First-principles data

We ran LDA on Zn [Fm-3m] and found that its calculated bandgap is 0.0 eV. As measured, Zn (P63/mmc) has a band gap of 0 eV (a metal, no gap). We ran HSE06 on MgSb2O6 [C2/m] and found that its calculated bandgap is 3.3 eV. Experiment gives MgSb2O6 (P42/mnm) an optical gap of 4.3 eV (powder, optical). When Nb6Al2InC3 [Cm, No. 8] is calculated with LDA, the calculated bandgap is 0.0 eV. When ScTi2Zn6 [P6/mmm, No. 191] (on the lattice of ScZr2Zn6) is calculated with HSE06, the calculated bandgap is 0.0 eV.